Task: estimate the HSE06 result for Ir$_2$Rh$_2$Cu [Cm, #8].
Answer: lowest zone-centre optic mode frequency (negative when imaginary) 149.0 1/cm

Q: What does PBEsol give for Ni$_2$InSn [P6$_3$/mmc, #194]?
A: The resistivity ρ at 300 K is 8 micro-ohm cm.

Q: What does PET-OMat-S (machine-learned potential) give for β1-Cu$_3$Al [Fm$\bar{3}$m, #225]?
A: The lowest zone-centre optic mode frequency (negative when imaginary) is 154.9 1/cm.

Q: What does r2SCAN give for CsCl-type FeSi ((111)-plane biaxial strain: -2%) (remark: without LO-TO splitting)?
A: The ω$_{max}$(Γ) is 386 1/cm.
In the lab, unstrained FeSi (cubic B20, P213) shows a highest zone-centre phonon of 436 cm⁻¹ (Raman scattering).

Task: estimate the r2SCAN-L result for LaAg$_2$Zn$_2$ [Fmmm, #69].
Answer: volume 21 Å³ per atom

Task: estimate the Stillinger-Weber (force field) result for Cd$_3$HgZn$_2$S$_6$ [P3m1, #156].
Answer: C44 30.68 GPa, Poisson's ratio (Voigt–Reuss–Hill average) 0.294, v$_L$ (polycrystal) 4.899 km/s, polycrystalline shear wave velocity 2.647 km/s and elastic-constant Debye temperature T$_D$ 309.1 K

Task: estimate the MGGAC result for Ir.
Answer: density of electronic states g(E) within roughly 0.2 eV on either side of the Fermi level 0.891 states/eV per atom, average Fermi velocity 7.976 10⁵ m/s, free-carrier plasma energy averaged over all directions 10.57 eV and (ρλ)_avg over directions 3.810 10⁻¹⁶ Ω m²
Measurements on Ir (Fm-3m) find a product of resistivity and mean free path of 3.8 10⁻¹⁶ Ω m² (film, 295 K, by Fuchs' model, Fuchs-Sondheimer fit of resistivity against thickness).

Q: What does r2SCAN give for Ta$_9$Sn$_2$Pb [C2/m, #12] (under biaxial strain of -3.6% in the (100) plane, other dimensions fixed)?
A: The density of electronic states g(E) within roughly 0.4 eV on either side of the Fermi level is 0.625 states/eV per atom, the total energy per atom referenced to zero strain is 72.75 meV/atom and the average in-plane normal stress (+ tensile, − compressive) is -18.89 GPa.

Q: What does PBEsol give for YCu$_4$Ga [Cmmm, #65] (remark: without LO-TO splitting)?
A: The ω$_{max}$(Γ) is 278 1/cm.

Task: estimate the HSE06 result for BaMn$_2$Bi$_2$ [I4/mmm, #139] (at 1.5 gigapascals).
Answer: calculated min. direct gap 0.804 eV and highest spin magnetic moment among all atomic sites 4.567 μ_B
When BaMn2Bi2 (ThCr2Si2-type, I4/mmm) at ambient pressure is measured, the ordered moment is 3.83 μB (single crystal, for Mn, 4 K, single-crystal neutron diffraction).

Task: estimate the HSE06 result for Sc$_2$SbAsO$_6$ [R3m, #160].
Answer: lowest zone-centre optic mode frequency (negative when imaginary) 75.19 1/cm

Task: estimate the LDA result for MgSn$_8$ [I4/mmm, #139].
Answer: density of electronic states g(E) within roughly 0.2 eV on either side of the Fermi level 0.493 states/eV per atom

Task: estimate the PBEsol result for Ag3H2F [I4/mmm].
Answer: calculated min. direct gap 0.476 eV

Task: estimate the PBEsol result for SrPbSe$_2$ [P4/mmm, #123].
Answer: ΔE$_f$ -1.3 eV atom⁻¹

Q: What does HISS give for Zn$_2$TiO$_4$ [Imma, #74]?
A: The lowest zone-centre optic mode frequency (negative when imaginary) is 65.99 1/cm.

Task: estimate the rVV10 result for TiSnS$_2$Se$_2$ [Pm, #6].
Answer: lowest zone-centre optic mode frequency (negative when imaginary) 64.75 1/cm

Q: What does optB88-vdW give for HfSc$_3$Ta$_4$Ga$_4$ [I4mm, #107] (remark: doubtful: it includes the strain energy of another functional's geometry)?
A: The ΔE$_f$ is -0.4 eV atom⁻¹.

Q: What does HSE12s give for beta-Nb$_2$C?
A: The calculated VBM–CBM gap is 0.0 eV.
Experimentally, NbC0.5 (alloy, orthorhombic) has a band gap of 0 eV (a metal, no gap).

Task: estimate the HSE06 result for delafossite LaCuO$_2$ [R$\bar{3}$m, #166] (uniaxially strained by +3% along [11$\bar{2}$0], zero transverse strain).
Answer: calculated VBM–CBM gap 3.8 eV

Q: What does optPBE-vdW give for IrCuZnSn [I-4m2]?
A: The density of electronic states g(E) within roughly 0.2 eV on either side of the Fermi level is 0.420 states/eV per atom and the average Fermi velocity is 4.639 10⁵ m/s.

Task: estimate the PBEsol result for TaVTi4Ga2 [I4/mmm] (+2% biaxial strain in the (001) plane).
Answer: volume 16 Å³ per atom

Q: What does LDA give for PdCu$_4$Sb [F$\bar{4}$3m, #216] (at 8 gigapascals)?
A: The volume is 13 Å³ per atom.

Q: What does r2SCAN give for Sc$_2$SbSe [P$\bar{6}$m2, #187]?
A: The density of electronic states g(E) within roughly 0.2 eV on either side of the Fermi level is 0.453 states/eV per atom, the average Fermi velocity is 4.415 10⁵ m/s, the free-carrier plasma energy averaged over all directions is 3.306 eV, the ω$_p$ (basal plane) is 3.143 eV, the unscreened plasma frequency along c is 3.608 eV and the (ρλ)_avg over directions is 20.87 10⁻¹⁶ Ω m².

Task: estimate the HISS result for Mg4RhNi [I422].
Answer: density of electronic states g(E) within roughly 0.4 eV on either side of the Fermi level 0.307 states/eV per atom